First-principles data

[DFT-r2SCAN] CsKSiF6 in F-43m: average volume per atom = 18 Å3/atom
[evGW@r2SCAN] ordered In0.5Ga0.5P in Cm: calculated band gap = 1.8 eV [measured: In0.5Ga0.5P (alloy, F-43m): band gap = 1.9 eV (295 K)]
[HSE06+D3] ZrSnS4 in Cm, sheet, 2 layers: mean distance to the closest neighbouring atom = 2.545 angstrom, geometric thickness (center to center of the outermost atoms) = 9.059 angstrom, average interlayer spacing = 6.149 angstrom
[rMS-RPBEl] TiTa2WN4 in P3m1, Pb substituting for Ta (site 1 of 2), 1 in 8 (remark: doubtful: it includes the strain energy of another functional's geometry): ΔE_sub = 6.8 eV
[DFT-r2SCAN] Sr3Ti2RhO9 in P-3m1, Fe_Ti, substituted fraction x = 1/6 (remark: doubtful: the run may have ended in a false, metastable or unconverged electronic or spin state): density of states N(E) averaged over approximately EF ± 0.4 eV = 0.229 states/eV per atom, spin polarisation in the vicinity of the Fermi level = -52.42 %, net μ_spin per cell = 5 Bohr magnetons, maximum spin magnetic moment on a single atom = 2.141 Bohr magnetons
[DFT (LDA)] In3GaAl2As5P in Cm: calculated band gap = 0.4 eV
[DFT-PBEsol] LiSr4Fe3O12 in Im-3m, neutral O_i, relative to the pure elements, supercell of 40 atoms: energy of formation = 1.4 eV
[HSEsol] CdAs2 in P21/c, (001) surface, 8.2 Å film (remark: doubtful: the cells may differ in a second way, such as a distortion that only some of them made, so their differences needn't come from the stated change): calculated band gap = 1.0 eV [measured: bulk CdAs2 (I4122): band gap = 1.0 eV (298 K)]
[DFT-r2SCAN] CaNi2SiAs in I4mm, neutral V_Ni, 25-atom supercell: density of states N(E) averaged over approximately EF ± 0.4 eV = 0.574 states/eV per atom
[DFT-HSE06] W3Si4 in I4/mmm, Zn_Si (10-fold site), 2.78% Zn doping: density of states N(E) averaged over approximately EF ± 0.4 eV = 0.186 states/eV per atom
[optB88-vdW] stannous iodide in C2/m, Te_I (site 2 of 3), substituted fraction x = 1/18 (remark: doubtful: the moment doesn't fit the electron count, so bands are partly filled on this k-mesh): net μ_spin per cell = 0.750 Bohr magnetons, maximum spin magnetic moment on a single atom = 0.338 Bohr magnetons
[MGGAC] SrZnC2O6 in R-3, Se_O, substituted fraction x = 1/24: calculated max. energy gap near EF = 4.179 eV, calculated E_LUMO − E_HOMO = 4.179 eV